Computed values

crystal	space group	system	measured	functional	remark	result
NiCuMoTi3	I4/mmm, #139	-1% equibiaxial strain in (110)	-	CHGNet 0.3.0 (machine-learned potential)	without LO-TO splitting	highest optical phonon frequency at Γ 192 1/cm
GaIn3N4	P-4m2, #115	-	-	MACE-MPA-0 (machine-learned potential)	-	enthalpy of formation -0.06 eV atom⁻¹
PtSi4C4Sn	P3m1	-	-	r2SCAN	-	DOS near E_F (about ±0.2 eV) 0.135 states/eV per atom
GaPS2Se2	P1, #1	-	-	PBEsol	-	enthalpy of formation -0.35 eV atom⁻¹
BiIn2SbS2	Cm, #8	[010] axis strained uniaxially by -3%	-	SevenNet-0+D3(BJ) (machine-learned potential)	-	lowest optical phonon frequency at Γ (imaginary shown as negative) 21.31 1/cm
Ta3Sc	P6_3/mmc, #194	-	-	BEEF-vdW	-	theoretical VBM–CBM gap 0.00 eV
V2Zr2CN3	Cmmm, #65	-	-	r2SCAN	-	mass density 6.511 g/cc; average nearest-neighbor distance 2.120 Å; a 6.248 Å; unit cell dimension b 8.808 Å; length of lattice vector c 3.136 Å; average distance from the Zr site to its 6 nearest neighbors 2.211 Å
CuTiB	Cmcm, #63	-2.25% equibiaxial strain in (001)	-	PBEsol	-	DOS near E_F (about ±0.2 eV) 0.338 states/eV per atom; elastic strain energy 13.68 meV atom⁻¹; mean biaxial stress (tension positive) -9.482 GPa
MgCd2ZnSe4	Cm	-	-	LDA	-	hole effective mass (harmonic mean over directions) 0.242 m_e; formation energy referenced to the Cm phases of Cd3ZnSe4 and Mg3ZnSe4 3.810 meV atom⁻¹
Al2Ga3InSb6	Cm, #8	-	-	r²SCAN+SOC	-	enthalpy of formation -0.23 eV atom⁻¹
Co4SiGe	P4/mmm	-	-	r²SCAN-L	doubtful	net spin moment 0.13 μB/atom
cubic TaKO3	-	[110] axis strained uniaxially by +0.5%	unstrained TaKO3 (Pm-3m): smallest direct gap = 4.15 eV (295 K, spectroscopic ellipsometry)	ωB97X	-	theoretical direct band gap 9.069 eV
monoclinic Y2O3	C2/m	+0.75% uniaxial strain along [100]	unstrained Y2O3 (Ia-3): band gap = 5.6 eV (approximate)	r2SCAN	-	theoretical direct band gap 4.772 eV
SnNi	P6_3/mmc, #194	-	SnNi (phase not stated): formation enthalpy = -62.7 kJ/mol (298 K)	MACE-MPA-0 (machine-learned potential)	-	enthalpy of formation -0.25 eV atom⁻¹
Sb3AlNAs3	Cm, #8	-3% equibiaxial strain in (001)	-	r2SCAN	doubtful: it relaxed to a cell whose proportions differ from the given one's by over 8%	theoretical VBM–CBM gap 0.20 eV
Rb2SF4Cl2	I4/m, #87	-	-	evGW0@r²SCAN	-	theoretical VBM–CBM gap 4.92 eV
SnCaF6	P312, #149	under 16 GPa pressure	-	r2SCAN	-	volume change -21.58 %
Pt2NiGa	P4/mmm	+4.5% shear strain between [001] and [100]	-	HSE12s	doubtful: the cells may be in different spin or electronic states, so their differences needn't come from the stated change	DOS near E_F (about ±0.2 eV) 0.205 states/eV per atom; spin polarisation near the Fermi level -21.77 %; largest on-site spin moment 1.605 Bohr magnetons; elastic strain energy -19.49 meV atom⁻¹
Zn	Fm-3m, #225	-	-	r2SCAN	doubtful	average electron speed at the Fermi level 14.21 10⁵ m/s; structural energy difference ΔE relative to the hcp phase 43.36 meV atom⁻¹
BiRbSeTe	R3m, #160	-	-	PBEsol	-	average electron effective mass 0.14 m_e
W2Ta3	R-3m, #166	-	-	EAM (force field)	-	V/N 17.1 Å^3/atom
SnLa2SrO6	R-3, #148	[11-20] axis strained uniaxially by -3%	-	PBEsol	-	lowest optical phonon frequency at Γ (imaginary shown as negative) 105.1 1/cm; mean high-frequency relative permittivity 4.378; zero-frequency electronic refractive index (directional average) 2.092
AlPtPd2	P4/mmm, #123	-	-	LDA	-	enthalpy of formation -0.58 eV atom⁻¹
ZrSc2CdO	P4/mmm, #123	-	-	LDA	-	DOS near E_F (about ±0.2 eV) 0.492 states/eV per atom; Hill shear modulus 79.61 GPa; VRH Young's modulus 198.6 GPa; elastic stiffness coefficient c11 231.6 GPa; elastic stiffness coefficient c12 76.67 GPa; elastic stiffness coefficient c13 72.31 GPa